Calculated properties

r2SCAN predicts that monoclinic niobium ditelluride has a mean atomic volume of 27.6 Å^3/atom. In the lab, NbTe2 (C2/m) shows a volume of 26.20 Å³/atom (diffraction). r2SCAN predicts that Mg2ZrPbO6 (space group R3) has a mean atomic volume of 11.8 Å^3/atom. MS-PBEl gives Na3AlF6 (sodium hexafluoroaluminate) (space group I4/mmm, No. 139) a mean atomic volume of 15.1 Å^3/atom. In the lab, Na3AlF6 (P21/c) shows a volume of 11.75 Å³/atom (diffraction). SevenNet-0 (machine-learned potential) gives Co9Cu5 (space group Amm2) a mean atomic volume of 11.2 Å^3/atom.